Computed values

WGeAs (space group No. 12)
functional: PBEsol
ΔH_f: -0.09 eV per atom

Sc6As3Se2 (space group C2/m)
functional: r2SCAN
ΔH_f: -1.53 eV per atom

BaZnPF (space group No. 129)
functional: r2SCAN
ΔH_f: -2.11 eV per atom

tetragonal SiS2 (space group I-42d)
functional: r2SCAN
ΔH_f: -0.74 eV per atom
experiment: SiS2 (Ibam): formation enthalpy -250 kJ/mol (298 K, thermochemical tables)

K2SnSe3 (space group No. 2)
functional: r²SCAN+rVV10
ΔH_f: -1.04 eV per atom

Ga2SiS (space group No. 122)
functional: r²SCAN+rVV10
ΔH_f: -0.33 eV per atom

MgHg12 (space group No. 204)
functional: r2SCAN
ΔH_f: -0.02 eV per atom

CoPdSb2 (space group No. 164)
functional: r²SCAN+rVV10
ΔH_f: -0.23 eV per atom

Hf6RuBi2 (space group No. 189)
functional: r2SCAN
ΔH_f: -0.32 eV per atom

Ba7Bi3O2 (space group No. 139)
functional: rev-vdW-DF2
ΔH_f: -1.58 eV per atom

Sr2PdCd3 (space group Cm)
functional: r2SCAN
ΔH_f: -0.45 eV per atom

SrTaF7 (space group No. 11)
functional: r2SCAN
ΔH_f: -3.83 eV per atom

V3P (space group No. 86)
functional: r2SCAN
ΔH_f: -0.74 eV per atom

Sr4Tl2N (space group No. 141)
functional: r2SCAN
ΔH_f: -0.60 eV per atom

CaZn3Se4 (space group No. 121)
functional: HSE06
ΔH_f: -1.09 eV per atom

Sc3Zr2N4 (space group No. 166)
functional: r2SCAN
ΔH_f: -1.87 eV per atom